LDA gives wurtzite AlN with O on 6.25% of the anion sites and compensating vacancies on 2.08% of the cation sites ((0001) film at +2% biaxial strain, Al47N45O3 cell) (remark: not checked against measurements) a lattice constant a of 3.151 Å and a lattice constant c of 4.866 Å.
r²SCAN predicts that wurtzite-type AlN ((0001) thin film under -2% biaxial strain) (remark: not checked against measurements) has a lattice constant a of 3.045 Å and a lattice constant c of 5.032 Å.
LDA predicts that layered hexagonal (held flat) AlN with Si on 18.8% of the cation sites and compensating vacancies on 6.25% of the cation sites (stress-free, one quasi-random Al36Si9N48 cell) (remark: not checked against measurements) has a lattice constant a of 3.228 Å and a lattice constant c of 4.117 Å.
LDA gives polar orthorhombic ZrO₂ (space group 29) with cation-site Sc at 6.25% and compensating O vacancies on 1.56% of the O sublattice ((001) film, +2% biaxial strain, one Zr₃₀Sc₂O₆₃ SQS) (remark: not checked against measurements) a lattice constant a of 5.305 Å, a lattice constant b of 5.115 Å and a lattice constant c of 4.975 Å.
r²SCAN gives a random zinc-blende Al0.25In0.75As alloy a lattice constant a of 5.996 Å, a mean Al-As bond length of 2.483 Å and a mean As-In bond length of 2.637 Å.
HSE06 gives polar orthorhombic (Pca21) ZrO2 with Mn on 3.12% of the cation sites and compensating vacancies on 1.56% of the O sites (stress-free, one quasi-random Zr31MnO63 cell) (remark: not checked against measurements) a lattice constant a of 5.263 Å, a lattice constant b of 5.056 Å and a lattice constant c of 5.096 Å.
PBEsol predicts that substoichiometric polar Pca2_1 Hf₀.₂₅Zr₀.₇₅O₂ with uncompensated oxygen vacancies occupying 6.25% of the O sublattice (cell and ions relaxed to zero stress, single Zr₂₄Hf₈O₆₀ SQS cell) (remark: not checked against measurements) has a lattice constant a of 5.242 Å, a lattice constant b of 5.045 Å and a lattice constant c of 5.032 Å.
r²SCAN gives BaPb₃ [R-3m, #166] a lattice constant a (hexagonal axes) of 7.421 Å and a lattice constant c (hexagonal axes) of 25.867 Å.
r2SCAN+rVV10 gives Cr-substituted AlN in the layered hexagonal phase, kept flat, with Cr at 25% cation-site occupancy (cell and ions relaxed to zero stress, single Al₃₆Cr₁₂N₄₈ SQS cell) (remark: not checked against measurements; an electronic state is unsure) a lattice constant a of 3.339 Å and a lattice constant c of 4.121 Å.
PBEsol gives HfO₂ (polar orthorhombic, No. 29) doped with Nb on 3.12% of cation sites and N on 1.56% of anion sites (cell and ions relaxed to zero stress, single Hf₃₁NbO₆₃N SQS cell) (remark: not checked against measurements) a lattice constant a of 5.228 Å, a lattice constant b of 5.013 Å and a lattice constant c of 5.041 Å.
r2SCAN+rVV10 predicts that Ca-substituted wurtzite ZnO (25% cation-site substitution) ((0001) film, 0% biaxial strain, one Zn₃₆Ca₁₂O₄₈ SQS) (remark: not checked against measurements) has a lattice constant a of 3.370 Å and a lattice constant c of 5.202 Å.
r²SCAN predicts that wurtzite Al0.75Sc0.25N with Ca on 4.17% of the cation sites and Si on 4.17% of the cation sites (stress-free, one quasi-random Al32Sc12Si2Ca2N48 cell) (remark: not checked against measurements) has a lattice constant a of 3.243 Å and a lattice constant c of 5.032 Å.
LDA gives a superlattice built from repeated rutile TiO₂/HfO₂ (110) bilayers (1/3 cation-plane stacking, zero stress, Pm symmetry, ideal rutile axes a ≤ b) (remark: not checked against measurements) a lattice constant a of 4.749 Å, a lattice constant b of 4.749 Å, a lattice constant c of 3.146 Å, a volume per formula unit of 35.46 Å³ and a largest deviation of a cell angle from 90° of 0.7 degrees.
r²SCAN predicts that CdTe [F-43m] has a lattice constant a of 6.554 Å. In experiments on it, a = 6.477 Å (cubic).
r²SCAN gives Ca₃Ga₅ [Cmcm, #63] (lattice parameters a < b < c) a lattice constant a of 4.430 Å, a lattice constant b of 10.706 Å and a lattice constant c of 14.938 Å.
LDA gives Si-alloyed polar Pca2₁ HfO₂ with Si on 6.25% of cation sites ((001) film, 0% biaxial strain, one Hf₃₀Si₂O₆₄ SQS) (remark: not checked against measurements) a lattice constant a of 5.207 Å, a lattice constant b of 4.948 Å and a lattice constant c of 4.970 Å.
LDA gives layered hexagonal Al₀.₈₃Sc₀.₁₇N held planar, containing substitutional oxygen on 12.5% of anion sites compensated by vacancies on 4.17% of cation sites (cell and ions relaxed to zero stress, single Al₃₈Sc₈N₄₂O₆ SQS cell) (remark: not checked against measurements) a lattice constant a of 3.345 Å and a lattice constant c of 4.148 Å.
LDA predicts that Ge-alloyed polar Pca2₁ ZrO₂ with Ge on 6.25% of cation sites ((001) film, -1% biaxial strain, one Zr₃₀Ge₂O₆₄ SQS) (remark: not checked against measurements) has a lattice constant a of 5.176 Å, a lattice constant b of 4.948 Å and a lattice constant c of 5.054 Å.
r²SCAN gives polar orthorhombic (Pca21) HfO2 with Y on 12.5% of the cation sites, Ti on 6.25% of the cation sites and compensating vacancies on 3.12% of the O sites (stress-free, one quasi-random Hf26Y4Ti2O62 cell) (remark: not checked against measurements; the polar phase is strongly distorted) a lattice constant a of 5.216 Å, a lattice constant b of 5.081 Å and a lattice constant c of 5.094 Å.
LDA gives polar orthorhombic (Pca21) HfO2 with Gd on 6.25% of the cation sites and compensating vacancies on 1.56% of the O sites ((111) film at +3% biaxial strain, one quasi-random Hf30Gd2O63 cell) (remark: not checked against measurements) a lattice constant a of 5.257 Å, a lattice constant b of 5.063 Å and a lattice constant c of 5.075 Å.
r²SCAN predicts that rocksalt-structured GaN with substitutional In at a cation fraction of 8.33% (cell and ions relaxed to zero stress, single Ga₄₄In₄N₄₈ SQS cell) (remark: not checked against measurements) has a lattice constant a of 4.261 Å.
PBEsol predicts that Pt₂CuIn [P4/mmm, #123] has a lattice constant a of 4.0095 Å and a lattice constant c of 3.7749 Å.
r2SCAN+rVV10 predicts that Hf₀.₅Zr₀.₅O₂:(Sc,P) in the polar Pca2₁ phase, on 3.12% and 3.12% of cation sites respectively (cell and ions relaxed to zero stress, single Hf₁₅Zr₁₅ScPO₆₄ SQS cell) (remark: not checked against measurements) has a lattice constant a of 5.258 Å, a lattice constant b of 5.038 Å and a lattice constant c of 5.069 Å.
HSE06 gives polar orthorhombic (Pca21) ZrO₂ with 12.5% Si on the cation sites, the dopants filling adjacent cation planes in turn, normal to the a axis (Zr₂₈Si₄O₆₄ supercell, cell shape and volume relaxed to zero stress) (remark: not checked against measurements) a lattice constant a of 5.205 Å, a lattice constant b of 5.012 Å and a lattice constant c of 5.058 Å.
HSE06 gives polar orthorhombic ZrO₂ (space group 29) with cation-site Sr at 9.38% and compensating O vacancies on 4.69% of the O sublattice (cell and ions relaxed to zero stress, single Zr₂₉Sr₃O₆₁ SQS cell) (remark: not checked against measurements; the polar phase is strongly distorted) a lattice constant a of 5.287 Å, a lattice constant b of 5.109 Å and a lattice constant c of 5.166 Å.
r2SCAN+rVV10 predicts that rocksalt-structured Ga₀.₇₅Sc₀.₂₅N with substitutional B at a cation fraction of 4.17% (cell and ions relaxed to zero stress, single Ga₃₄Sc₁₂B₂N₄₈ SQS cell) (remark: not checked against measurements) has a lattice constant a of 4.300 Å.
PBEsol gives HfO₂:(Sc,Ta) in the polar Pca2₁ phase, on 12.5% and 12.5% of cation sites respectively (cell and ions relaxed to zero stress, single Hf₂₄Sc₄Ta₄O₆₄ SQS cell) (remark: not checked against measurements) a lattice constant a of 5.211 Å, a lattice constant b of 4.993 Å and a lattice constant c of 5.024 Å.
r²SCAN gives ZrIn₂ [I4₁/amd, #141] a lattice constant a of 4.407 Å and a lattice constant c of 27.375 Å. Experiment gives it a = 4.382, c = 27.236 Å (powder X-ray diffraction).
r²SCAN predicts that TiAl₂ [I4₁/amd, #141] has a lattice constant a of 3.950 Å and a lattice constant c of 24.160 Å. In experiments on it, a = 3.971, c = 24.313 Å (r-TiAl2, HfGa2 type).
r2SCAN+rVV10 predicts that (Sb, N) co-doped anatase TiO₂ (2 Sb_Ti + 2 N_O in 8 f.u.) (lowest-energy atomic arrangement found, Pmm2 after optimization at zero stress, referred to ideal anatase axes a ≤ b) (remark: not checked against measurements) has a lattice constant a of 3.783 Å, a lattice constant b of 3.816 Å, a lattice constant c of 9.882 Å and a volume per formula unit of 35.66 Å³.
LDA gives rock-salt BaO (stress-free, space group Fm-3m, pseudocubic axes a ≤ b ≤ c) (remark: this method missed its lab check) a lattice constant a of 5.439 Å, a lattice constant b of 5.439 Å, a lattice constant c of 5.439 Å and a volume per formula unit of 40.23 Å³.
LDA predicts that wurtzite-type AlN with zinc substituted on 25% and tungsten on 8.33% of the cation sites (cell and ions relaxed to zero stress, single Al₃₂Zn₁₂W₄N₄₈ SQS cell) (remark: not checked against measurements) has a lattice constant a of 3.148 Å and a lattice constant c of 5.041 Å.